{"formula": "ZrNbCN", "sg": "P3m1", "case": "on the lattice of VNbCN", "xc": "r2SCAN", "theoretical band gap [eV]": 0.00}
{"formula": "antifluorite Na2Se", "case": "under 1 GPa", "xc": "GW (G₀W₀@PBEsol)", "theoretical band gap [eV]": 3.78}
{"formula": "rock-salt CaO", "sg": "Fm-3m", "case": "at 5 GPa", "experiment": "CaO (Fm-3m) at ambient pressure: band gap 6.9 eV (direct, from optical data)", "xc": "r2SCAN", "theoretical band gap [eV]": 4.21}
{"formula": "GaAl2N3", "sg": "I4/mmm, #139", "case": "+1% axial strain in the [100] direction", "experiment": "GaAl2N3 (alloy, P63mc): band gap 4.87 eV (film, optical transmittance and reflectance)", "xc": "revTPSS", "theoretical band gap [eV]": 2.69}
{"formula": "Cs2AgSbCl6 double perovskite", "xc": "HSE06@PBE", "theoretical band gap [eV]": 2.28}
{"formula": "KLiTe", "sg": "P4/nmm, #129", "xc": "LDA", "theoretical band gap [eV]": 2.59}
{"formula": "Ca3NSb", "sg": "Pm-3m, #221", "xc": "GW (G₀W₀@PBE)", "theoretical band gap [eV]": 1.15}
{"formula": "ordered In0.25Ga0.5Al0.25As", "sg": "P-42m, #111", "xc": "HSE06@PBE", "theoretical band gap [eV]": 1.19}
{"formula": "YScIn2N4", "sg": "P4mm, #99", "xc": "GW (G₀W₀@PBE)", "theoretical band gap [eV]": 1.35}
{"formula": "NaCl-type LaS", "case": "-2% equibiaxial strain in (001)", "experiment": "unstrained LaS (Fm-3m): band gap 0 eV (a metal, no gap)", "xc": "WC", "theoretical band gap [eV]": 0.00}
{"formula": "ordered AlP0.5As0.5", "sg": "R-3m, #166", "xc": "PBEsol", "theoretical band gap [eV]": 0.00}
{"formula": "layered LiRhO2", "xc": "HSE06@PBE", "theoretical band gap [eV]": 3.26}
{"formula": "LuAsO4", "sg": "I41/amd", "xc": "PBE", "theoretical band gap [eV]": 3.50}
{"formula": "CuAg3I4", "sg": "P-43m", "xc": "GFN1-xTB (tight binding)", "theoretical band gap [eV]": 2.65}
{"formula": "hexagonal InGaO3", "case": "+0.8% axial strain in the [0001] direction", "experiment": "unstrained InGaO3 (β-Ga2O3 type, C2/m): band gap 3.3 eV (approximate)", "xc": "HSE06@PBE", "theoretical band gap [eV]": 3.11}
{"formula": "ordered In0.25Ga0.75P", "sg": "P-4m2, #115", "case": "at the lattice parameters of InGa3As4", "xc": "HSE06", "theoretical band gap [eV]": 1.23}